DFT results

When BaMgAsF (P4/nmm) is calculated with HSEsol, the calculated band gap is 2.17 eV.
Experiment gives MgZn2O3 (alloy, P63mc) a band gap of 3.99 eV (film, optical transmission). When MgZn2O3 (P-3m1) is calculated with DD-r²SCANH, the calculated band gap is 4.22 eV.